First-principles data

| Compound | Space group | Case | Theory | Remark | Result | observed |
|---|---|---|---|---|---|---|
| YGa2AlN4 | #111 | - | HSE06@PBE | - | calculated band gap 2.69 eV | - |
| Zn2GaAl3O8 | #8 | - | MACE-MPA-0 (machine-learned potential) | - | bulk modulus 181 GPa | - |
| roquesite (CuInS2) | - | - | DFT (PBE) | - | volume 21.9 Å³ per atom | volume 21.20 Å³/atom (diffraction) |
| Sn2SiS4 | #14 | uniaxial strain ε = +4.5% along [010] | rev-vdW-DF2 | doubtful | hole mass (harmonic mean over directions) 3.184 m_e | - |
| Ba2SnPbO6 | #123 | - | MACE-MPA-0 (machine-learned potential) | - | lowest optical phonon at the zone centre (negative if imaginary) 69.22 cm⁻¹ | - |
| Sr3ReH7 | #194 | uniaxially strained by +3% along [0001], zero transverse strain | AM05 | - | calculated smallest direct gap 1.192 eV | - |
| ZrSnO4 | #164 | (0001) in-plane biaxial strain of -0.75% | DFT (PBE) | - | calculated smallest direct gap 2.458 eV | - |
| ordered ZnS0.5Se0.5 | #31 | - | r2SCAN meta-GGA | - | lowest optical phonon at the zone centre (negative if imaginary) 58.36 cm⁻¹; mean electronic relative permittivity 5.849; long-wavelength refractive index (mean over directions) 2.419 | - |
| Hf2Zr2Se5Te3 | #6 | (100) in-plane biaxial strain of -1.2% | PBE+D3(BJ) | - | volume 25.6 Å³ per atom | - |
| Au2ZnSnSe4 | Ama2 | - | DFT (PBEsol) | - | volume 25.7 Å³ per atom | - |
| RbF | P63/mmc | - | MACE-MPA-0 (machine-learned potential) | - | volume 27.9 Å³ per atom | RbF (Fm-3m): volume 22.43 Å³/atom (diffraction) |
| rock-salt HgS | - | constrained to the CdS lattice | DFT-LDA | - | density of states within about 0.2 eV of the Fermi level 0.449 states/eV per atom; mean Fermi velocity 6.225 10⁵ m/s | - |